First-principles data

MgRhCuAg (F-43m)
functional: r²SCAN
remark: metallic, and in good metals electrons carry most of the heat
K/μ: 2.84
longitudinal sound velocity: 4.73 km/s
speed of sound (transverse waves): 2.31 km/s
average acoustic velocity: 2.60 km/s
Debye temp.: 317 K
lower limit of lattice thermal conductivity: 0.87 W m⁻¹ K⁻¹

MoTa₂K₃O₉ (C2/m)
functional: r2SCAN+U
average K Bader charge: 0.84 e
average Ta Bader charge: 3.01 e
average Mo Bader charge: 2.70 e
average O Bader charge: -1.25 e

CrIn₂LiF₆ (Fm-3m)
functional: r2SCAN+U
first-neighbor distance r(Cr–F): 1.93 Å
first-neighbor distance r(Li–F): 2.16 Å
first-neighbor distance r(In–F): 2.90 Å

rubidium dichloroiodide (R-3m)
functional: r2SCAN+rVV10 shifted to the HSE06 gap
calculated absorption threshold measured from the band-gap energy: 0.39 eV
direct absorption edge (α = 10 μm⁻¹): 5.14 eV
direct optical absorption coefficient α at λ = 589 nm: 0.00 per μm
maximum theoretical PV efficiency for a 0.5-micrometer-thick absorber (direct absorption only): 1.1 %

CH₉Cl₂N₅ (P2₁/c)
functional: r2SCAN+rVV10
first-neighbor distance r(H–N): 1.02 Å
first-neighbor distance r(C–N): 1.32 Å
first-neighbor distance r(H–Cl): 2.06 Å

Ti5GaSb3 (P63/mcm)
functional: r²SCAN
N(EF) including spin-orbit coupling: 0.51 per eV per atom

MnCaCsCl₆ (C2)
functional: r2SCAN+U+rVV10
principal EFG component Vzz at the Cs site: -6.03 ×10²¹ V/m²
electric field gradient asymmetry η at the cesium nucleus: 0.16
Cs quadrupolar coupling magnitude: 0.500 MHz
maximum cesium nuclear quadrupole resonance (NQR) frequency: 0.107 MHz
principal EFG component Vzz at the Ca site: -1.85 ×10²¹ V/m²
electric field gradient asymmetry η at the calcium nucleus: 0.68

C₁₂H₁₆Br₂CuN₂O₃ (P-1)
functional: r2SCAN+rVV10 shifted to the HSE06 gap
n(589 nm) at 48° from c: 1.62
n (λ = 589 nm, E at 29° to a): 1.74
n(589 nm) at 42° from c: 1.78

Np₂YRb₃Se₆ (C2/m)
functional: r2SCAN+rVV10
electron density-of-states effective mass: 0.84 m0
effective conduction band density of states (300 K): 1.9e+19 cm⁻³
energy separation to the next conduction band of the same spin: 0.24 eV
separation between Ec↑ and Ec↓: 0.31 eV
hole effective mass: 1.4 m0
m*_DOS,h: 1.1 m0

C14H24N2O16S2 (P-1)
functional: r2SCAN+rVV10
first-neighbor distance r(H–O): 0.98 Å
first-neighbor distance r(H–N): 1.04 Å
first-neighbor distance r(C–H): 1.08 Å
first-neighbor distance r(C–O): 1.24 Å
first-neighbor distance r(C–C): 1.38 Å
first-neighbor distance r(O–S): 1.45 Å

UAlSr₂S₆ (P2₁/c)
functional: r²SCAN
average volume of strontium atoms by Bader partitioning: 18.9 Å^3
average volume of aluminum atoms by Bader partitioning: 4.8 Å^3
average volume of uranium atoms by Bader partitioning: 18.1 Å^3
average volume of sulfur atoms by Bader partitioning: 28.6 Å^3

HfMnF₆ (Fm-3m)
functional: r2SCAN+U
electron effective mass: 0.64 m0

AlPt₄Si (P4/mmm)
functional: r²SCAN
perceptual lightness L*: 85
colour parameter a*: -4
yellowness (b*): 6
CIELAB chroma: 7

Pu₃CaCs₄O₁₂ (Im-3m)
functional: HSE06
calculated VBM–CBM gap: 1.87 eV

Gd5Fe2B6 (R-3m)
functional: r²SCAN
first-neighbor distance r(B–B): 1.81 Å
first-neighbor distance r(Fe–B): 2.13 Å
first-neighbor distance r(Gd–B): 2.70 Å
first-neighbor distance r(Gd–Fe): 2.87 Å

NiCo (R-3m)
functional: r²SCAN
on-site magnetic moment m_Co: 1.93 μ_B
on-site magnetic moment m_Ni: 0.78 μ_B
experiment: NiCo (alloy, Fm-3m): ordered moment 1.8 μB (for Co, neutron diffuse scattering); NiCo (Fm-3m): ordered moment 0.6 μB (for Ni, neutron diffraction)

Cs2NaCrH6 (P-3m1)
functional: r²SCAN
largest sphere-integrated spin magnetisation: 2.18 μ_B

Pb₃TlCa₄ (P4/mmm)
functional: r²SCAN
interband imaginary permittivity ε″ at 3 eV: 7.4
interband imaginary permittivity ε″ at 5 eV: 5.7

Ag6PdF12 (R-3)
functional: r²SCAN
ρ × λ (worst axis): 93.5 ×10⁻¹⁶ Ω m²
spin polarisation of the current: -100 %

La4Mg3Ni (P4/mmm)
functional: r²SCAN
enthalpy of formation: -0.12 eV/atom

Ga₂Pt₂NiFeTi₂ (P-4m2)
functional: r²SCAN
fractional change in magnetic moment per fractional change in volume: 1.40
K: 187 GPa

Ni₃Co₃Si₂ (R3m)
functional: r²SCAN
average volume of cobalt atoms by Bader partitioning: 10.6 Å^3
average volume of nickel atoms by Bader partitioning: 10.3 Å^3
average volume of silicon atoms by Bader partitioning: 11.2 Å^3

La2BiAs (P63/mmc)
functional: r2SCAN+rVV10
mean atomic volume: 33.2 Å³/atom

Ca₂Li₂CsBr₇ (I4/mmm)
functional: r²SCAN
r2SCAN-calculated gap in the absence of spin-orbit effects: 5.31 eV

monoclinic zirconium tetrafluoride
functional: r²SCAN
G: 81.5 GPa
E: 205 GPa
Poisson's ratio: 0.26
theoretical density: 4.53 g/cc
K: 137 GPa
universal anisotropy index A^U: 0.35
experiment: density 4.6 g/cm³ (289 K)

SnIn (Cmmm), 119Sn Mössbauer spectrum
functional: r²SCAN
isomer shift at Sn nuclei (CaSnO₃ or SnO₂ standard): 2.86 mm/s
Mössbauer quadrupole splitting of tin: -0.46 mm/s
principal EFG component Vzz at the Sn site: 5.51 ×10²¹ V/m²
electric field gradient asymmetry η at the tin nucleus: 0.27

CdSnGeO5 (C2/c)
functional: r²SCAN
electron effective mass: 0.27 m0

In₃Zn₂Sr₃ (Cmcm)
functional: r²SCAN
principal EFG component Vzz at the Zn site: 3.33 ×10²¹ V/m²
electric field gradient asymmetry η at the zinc nucleus: 0.03
Zn quadrupolar coupling magnitude: 9.82 MHz
maximum zinc nuclear quadrupole resonance (NQR) frequency: 2.95 MHz

ordered Mg₀.₅Zn₀.₅Te (P3m1)
functional: r2SCAN+rVV10
average volume of magnesium atoms by Bader partitioning: 7.4 Å^3
average volume of zinc atoms by Bader partitioning: 17.3 Å^3
average volume of tellurium atoms by Bader partitioning: 49.1 Å^3

Pd₂Ni₂Ti₃As₄ (Pm)
functional: r²SCAN
average volume of titanium atoms by Bader partitioning: 10.3 Å^3
average volume of nickel atoms by Bader partitioning: 12.6 Å^3
average volume of palladium atoms by Bader partitioning: 18.2 Å^3
average volume of arsenic atoms by Bader partitioning: 19.9 Å^3

orthorhombic perovskite VNaF₃
functional: HSE06
calculated VBM–CBM gap: 3.60 eV

Ir₃Rh₃Ta₂ (Pmmm)
functional: r²SCAN
principal EFG component Vzz at the Ta site: 2.42 ×10²¹ V/m²
electric field gradient asymmetry η at the tantalum nucleus: 1
Ta quadrupolar coupling magnitude: 185 MHz
maximum tantalum nuclear quadrupole resonance (NQR) frequency: 35.5 MHz